First-principles data

Task: estimate the r²SCAN-L result for ReTe2Cl12 in P-1, triclinic (+1.2% uniaxial strain along [001]).
Answer: magnetic moment 0.20 μ_B/atom

Q: What does DFT (r2SCAN) give for PtFePdNi in P2/m, monoclinic?
A: The magnetic moment is 1.16 μ_B/atom.

Q: What does DFT (r2SCAN) give for rutile-type copper(II) fluoride in P42/mnm, tetragonal (remark: not the ground state)?
A: The magnetic moment is 0.00 μ_B/atom.

Task: estimate the DFT (LDA) result for Nb3CoFe2 in P4/mmm.
Answer: magnetic moment 0.53 μ_B/atom

Task: estimate the SOGGA result for BaVP2 in P4/nmm.
Answer: magnetic moment 0.09 μ_B/atom

Task: estimate the DFT-PBEsol result for Co2Ni2GeSi in P4mm, tetragonal (on the lattice of Pt2Ni2GeSi).
Answer: magnetic moment 0.24 μ_B/atom

Task: estimate the DFT-PBEsol result for Cr2FeGaN in P4/mmm.
Answer: magnetic moment 0.28 μ_B/atom

Q: What does WC give for Co2AgNi5 in P2, monoclinic?
A: The magnetic moment is 0.79 μ_B/atom.

Q: What does DFT (r2SCAN) give for Ti10Mn8FeRu in I4/mmm, tetragonal (remark: doubtful)?
A: The magnetic moment is 0.34 μ_B/atom.

Task: estimate the hybrid DFT (HSE06) result for ZrMnZn3Hg in R3m, rhombohedral (+0.8% uniaxial strain along [0001]).
Answer: magnetic moment 0.30 μ_B/atom

Task: estimate the DFT-PBEsol result for Fe3Cu4 in R3, rhombohedral (+3% biaxial strain in the (10-10) plane).
Answer: magnetic moment 1.04 μ_B/atom

Task: estimate the DFT-PBEsol result for Fe5Sn4Si in P4/mmm.
Answer: magnetic moment 0.04 μ_B/atom

Task: estimate the DFT (r2SCAN) result for Mo3Co2Cu3 in R32, rhombohedral (on the lattice of Mo3Ir2Cu3).
Answer: magnetic moment 0.28 μ_B/atom

Q: What does hybrid DFT (HSE06) give for WCoPt6 in Fmmm, orthorhombic?
A: The magnetic moment is 0.36 μ_B/atom.

Task: estimate the PBE+U result for NaNiTi2F11 in C2/m, monoclinic.
Answer: magnetic moment 0.13 μ_B/atom

Q: What does DFT (LDA) give for MnRhCoGe in F-43m, cubic (+1% uniaxial strain along [111])?
A: The magnetic moment is 1.25 μ_B/atom.
Measurements on MnRhCoGe (LiMgPdSn-type (Y-type) cubic Heusler, F-43m) find a saturation moment per atom of 1.225 μB (5 K, vibrating sample magnetometry up to 50 kOe).